Li2AgIn [F-43m] / vdW-DF-C09 / lowest ω_opt(Γ) (< 0 if imaginary) 131.3 cm⁻¹
orthorhombic CoAg [Pmmn, orthorhombic], at the lattice parameters of AgAl / DFT (PBE) / DOS near E_F (about ±0.2 eV) 1.246 states/eV per atom / average electron speed at the Fermi level 2.466 10⁵ m/s / spin polarisation in the vicinity of the Fermi level -75.28 % / maximum atom-resolved spin moment 1.904 μB
KLiH2O2 [Pm], -3% biaxial strain in the (100) plane / DFT (PBE) / strain-induced change in total energy 3.739 meV per atom / mean in-plane stress (negative in compression) -1.323 GPa
hexagonal SbIn2P3 [P-6m2, hexagonal] / DFT-LDA (remark: doubtful) / DOS near E_F (about ±0.2 eV) 0.404 states/eV per atom
trigonal ScInN2 [P3m1, trigonal] / PW91 / calculated direct band gap 1.494 eV
rhombohedral GaIn3P4 [R3m, rhombohedral] / DFT-LDA / calculated direct band gap 0.486 eV; vs expt.: In0.75Ga0.25P (P63mc): band gap = 1.6 eV (nanostructure, 10 K, photoluminescence assigned to band-to-band emission)
beta-SbO2, uniaxial [100] strain of -1.5% / SCAN / calculated direct band gap 2.764 eV; vs expt.: unstrained SbO2 (Pna21): band gap = 3.26 eV (powder, UV-vis absorption at room temperature)
tetragonal Ge2ZrTiO6 [P4mm, tetragonal] / LAK / direction-averaged hole mass m_h (harmonic mean) 0.666 m₀
ilmenite-type SnMgO3 / DFT-LDA / volume 11.0 Å³/atom
trigonal Zr2SeTe3 [P3m1, trigonal], ordered P3m1 structure with 20% unlike-atom pairs / PBE+D3(BJ) / volume 28.0 Å³/atom
hexagonal ZnGeN2 [P-6m2, hexagonal], under 1.5 GPa pressure / PBE+D3(BJ) / average electron speed at the Fermi level 3.299 10⁵ m/s
monoclinic SnSiO4 [Cc, monoclinic], uniaxial [010] strain of +1.2% / LAK (remark: doubtful) / direction-averaged hole mass m_h (harmonic mean) 3.724 m₀
tetragonal Ba2S3 [I41md, tetragonal], +4.5% [001] uniaxial strain, lateral dimensions fixed / GLLB-SC / direction-averaged hole mass m_h (harmonic mean) 1.512 m₀
wurtzite AlSb, uniaxial [0001] strain of -1.5% / RPBE+D3 / lowest ω_opt(Γ) (< 0 if imaginary) 44.27 cm⁻¹
cubic SrZrO3 [Pm-3m] / optB88-vdW / E_form -3.70 eV per atom; vs expt.: SrZrO3 (orthorhombic perovskite, Pnma): formation enthalpy = -3.664 eV/atom (powder, 298.15 K, emf third-law analysis combined with binary oxide data)
orthorhombic SnPbO3 [Amm2, orthorhombic] / HSE06@PBE / calculated direct band gap 3.413 eV; vs expt.: SnPbO3 (Fd-3m): band gap = 2.8 eV (powder, UV-vis diffuse reflectance)
alpha-CsCl / MS2 / volume 35.3 Å³/atom; vs expt.: volume = 34.84 Å³/atom (diffraction)
orthorhombic SnGeSi4 [Imm2, orthorhombic] / PET-MAD-S 1.6 (machine-learned potential) / isotropic shear modulus μ (Hill approximation) 43.25 GPa / Young's modulus (Voigt–Reuss–Hill average) 108.7 GPa
hexagonal Pt4GeSi [P-6, hexagonal] / MACE-MPA-0 (machine-learned potential) (remark: without LO-TO splitting) / maximum zone-center phonon frequency (no LO-TO splitting) 334 cm⁻¹
hexagonal PtSe [P63/mmc, hexagonal] / SCAN (remark: doubtful) / average electron speed at the Fermi level 5.983 10⁵ m/s
cubic ScBr2 [Fm-3m, cubic] / DFT (PBEsol) / volume 24.7 Å³/atom
monoclinic NaCO2 [P21/c, monoclinic] / r2SCAN meta-GGA / a-axis length 3.419 angstrom / unit-cell edge length b 5.245 angstrom / c lattice constant 10.32 angstrom / density 2.407 g/cm^3 / mean nearest-neighbour distance 1.522 angstrom / ∠(a, c) of the conventional cell 92.04 deg; vs expt.: a = 3.479 Å (X-ray diffraction, on the paper's own axes)
orthorhombic CoFeCaO4 [Pmmn, orthorhombic] / r2SCAN meta-GGA / magnetic moment per atom 0.00 Bohr magnetons per atom
tetragonal ZrAl2PbO6 [P4/mmm, tetragonal], under 12 GPa pressure / PET-OMAD-S (machine-learned potential) / volume 9.6 Å³/atom